We ran HSE06+D3(BJ) on 1T-PtS2 and found that its calculated bandgap energy is 0.66 eV. When it is measured, the band gap is 0.95 eV (layer-type structure).
We ran HSE06 on KCuH2 (C2/m, no. 12) (+1% uniaxial strain along [001]) and found that its calculated bandgap energy is 2.24 eV.
We ran PBE0 on Li2AcAlTeSe2S (P1, no. 1) and found that its calculated bandgap energy is 3.46 eV.
When ordered In0.25Ga0.75P0.25As0.75 (Amm2, no. 38) is calculated with LDA, the calculated bandgap energy is 0.00 eV.
We ran HSE06 on AgAl3P2Te2 (P-4m2) (on the lattice of AgAl3As2Te2) and found that its calculated bandgap energy is 1.44 eV.
We ran DD-RSH-CAM on ZnHfN2 (I-42d, no. 122) and found that its calculated bandgap energy is 3.75 eV.
When Hg3ZnS4 (R3m) is calculated with vdW-DF-cx, the calculated bandgap energy is 0.00 eV.
We ran HSE06 on ordered Zr0.5Ti0.5 (P-3m1, no. 164) (4 + 4 superlattice) and found that its calculated bandgap energy is 0.00 eV.
We ran HSE06 on Mg2Si (Fm-3m, no. 225) and found that its calculated bandgap energy is 0.57 eV. When Mg2Si (Fm-3m) is measured, the band gap is 0.77 eV (extrapolated to 0 K).
We ran HSE06 on RbCu3O2 (P-3m1, no. 164) and found that its calculated bandgap energy is 2.78 eV.
When ordered AgGaTe1.5S0.5 (C2, no. 5) is calculated with evGW0@r2SCAN, the calculated bandgap energy is 1.43 eV.
When CsKH2 (R3m) is calculated with HSE06, the calculated bandgap energy is 3.63 eV.